BEEF-vdW gives 1T-MnSe2 [P-3m1] (remark: doubtful: it relaxed to a cell whose proportions differ from the given one's by over 8%) a volume of 23.6 Å³/atom. As measured, MnSe2 (Pa-3) has a volume of 22.02 Å³/atom (diffraction). DFT-r2SCAN predicts that AsBi3Nb3Ta [Pmm2] (uniaxially strained by +2.4% along [010], zero transverse strain) has a lowest optical phonon at the zone centre (negative if imaginary) of 41.34 cm⁻¹. DFT-r2SCAN predicts that BeO [P42/mnm] (+3% uniaxial strain along [100]) has a lowest optical phonon at the zone centre (negative if imaginary) of 197.9 cm⁻¹, a mean electronic relative permittivity of 2.882 and a long-wavelength refractive index (mean over directions) of 1.698. Experiment gives unstrained BeO (P63mc) an electronic permittivity of 2.95 (square of refractive index). Experiment gives unstrained BeO (hexagonal, P63mc) a refractive index of 1.719 (293 K). DFT-r2SCAN predicts that AgCuTi [I4mm] (lattice fixed to that of ZrAgCu) has a Drude plasma energy (along c) of 2.658 eV, a resistivity times mean free path, ρλ (mean over directions) of 18.71 10⁻¹⁶ Ω m², a resistivity times mean free path, ρλ (in the basal plane) of 16.61 10⁻¹⁶ Ω m² and a resistivity times mean free path, ρλ (along c) of 25.05 10⁻¹⁶ Ω m². TM gives Al3BP3Sb [P3m1] (pressure: 2 GPa) a density of states within about 0.2 eV of the Fermi level of 0.154 states/eV per atom. r2SCAN+D3(BJ)-ATM predicts that Nb2Ru5Ir [Amm2] has a density of states within about 0.2 eV of the Fermi level of 1.230 states/eV per atom. DFT-PBEsol predicts that InMg2Ni3 [R-3m] has a bulk modulus of 113 GPa. r2SCAN+rVV10 gives MnTe4Ti [P-3m1] a lattice constant a of 3.833 Å, a lattice constant c of 12.78 Å, a density of 6.261 g/cm³, a mean distance to the nearest neighbour of 2.732 Å, a shortest distance from Ti to its first shell of neighbours of 2.774 Å and a longest distance from Ti to its first shell of neighbours of 2.774 Å. SCAN predicts that Mg2Sb3As [C2] has a volume of 28.9 Å³/atom. DFT-HSE06 gives Ruddlesden-Popper Sr2TiO4 [I4/mmm] (+0.5% biaxial strain in the (110) plane) a calculated smallest direct gap of 3.738 eV, an energy relative to the unstrained cell of 0.461 meV/atom and a mean in-plane stress, positive in tension of 1.396 GPa. MACE-MPA-0+D3(BJ) (machine-learned potential) gives BiBr2I4Li2Tl [P1] a lowest optical phonon at the zone centre (negative if imaginary) of 25.24 cm⁻¹. DFT-PBEsol gives KCaI2Br [P1] (+1% biaxial strain in the (001) plane) a static dielectric constant of 6.3. DFT (LDA) gives Mn2N [P6_3/mmc] (pressure: 6 GPa) a volume of 8.1 Å³/atom. DFT-r2SCAN predicts that NbNi3 [Fmmm] has a lattice constant a of 5.098 Å, a lattice constant b of 5.100 Å, a lattice constant c of 7.417 Å, a density of 9.267 g/cm³, a mean distance to the nearest neighbour of 2.549 Å and a mean distance from Nb to its 12 nearest neighbours of 2.574 Å. SevenNet-l3i5 (machine-learned potential) predicts that AgOY [P4/nmm] (lattice fixed to that of LaAgO) (remark: without LO-TO splitting) has a highest zone-center phonon frequency of 400 cm-1. DD-RSH-CAM predicts that As2SSe2 [R-3m] has a calculated band gap of 0.74 eV. Experiment gives As2SSe2 (amorphous) an optical gap of 1.62 eV (298 K, photon energy where absorption coefficient is about 8 cm-1, optical transmission). DFT-r2SCAN predicts that MgGdCu2 [Fm-3m] has a lowest optical phonon at the zone centre (negative if imaginary) of 83.26 cm⁻¹. PBEsol on HSE06 bands + SOC predicts that ordered BeSn0.5Ge0.5P2 [I-4] has an electron mobility at 300 K (mean over directions) of 314.1 cm²/(V s), an electron mobility at 300 K (in the basal plane) of 413.0 cm²/(V s), an electron mobility at 300 K (along c) of 116.4 cm²/(V s), a hole mobility at 300 K (mean over directions) of 441.0 cm²/(V s), a hole mobility at 300 K (in the basal plane) of 457.0 cm²/(V s) and a hole mobility at 300 K (along c) of 408.8 cm²/(V s). HISS predicts that YNi2Ga2C [P4/mmm] has a lowest optical phonon at the zone centre (negative if imaginary) of 108.0 cm⁻¹. vdW-DF3-opt1 gives Cu2S4SiZn [Pc] a calculated band gap of 1.60 eV. As measured, Cu2S4SiZn (orthorhombic wurtz-stannite, Pmn21) has an optical gap of 3.25 eV (optical band edge). DFT-PBEsol predicts that NaCaCdSb [F-43m] has a volume of 26.3 Å³/atom. PET-OMat-S (machine-learned potential) gives Al2As3Ga [P3m1] (under biaxial strain of +1.6% in the (11-20) plane) an energy relative to the unstrained cell of 5.163 meV/atom and a mean in-plane stress, positive in tension of 2.166 GPa. DFT-PBEsol predicts that AgCaCu [P4/nmm] (lattice fixed to that of CaMgCu) has a phonon-limited resistivity at 300 K of 9.5 μΩ cm. evGW0@r2SCAN gives Au2S3Si [Cc] a calculated band gap of 2.82 eV. DFT-PBEsol gives CsKAuP [Ama2] a lowest optical phonon at the zone centre (negative if imaginary) of 39.64 cm⁻¹. SOGGA gives In3GaAs3Sb [Pm] a lowest optical phonon at the zone centre (negative if imaginary) of 28.30 cm⁻¹. vdW-DF-cx predicts that ordered In0.5Al0.5Cl3 [C2] (under biaxial strain of -0.5% in the (001) plane) has an energy relative to the unstrained cell of 0.270 meV/atom and a mean in-plane stress, positive in tension of -0.362 GPa. DFT-HSE06 gives TaNiAs [P63/mmc] a volume of 14.3 Å³/atom. r2SCAN+rVV10 predicts that In2IrMg4Ni [P-6m2] has a formation energy of -0.24 eV/atom. DFT-r2SCAN predicts that InGa3P3Sb [R3m] has a density of states within about 0.2 eV of the Fermi level of 0.110 states/eV per atom. DFT-PBEsol predicts that O8P2SrZr [P-3] has an elastic constant C13 of 32.47 GPa, an elastic constant C33 of 93.85 GPa, an elastic constant C44 of 46.98 GPa, a Poisson's ratio (Hill average) of 0.255, a longitudinal speed of sound in a polycrystal of 5.837 km/s and a transverse speed of sound in a polycrystal of 3.347 km/s. SevenNet-0 (machine-learned potential) predicts that F6K2RuTi [Fm-3m] (remark: without LO-TO splitting) has a highest zone-center phonon frequency of 427 cm-1.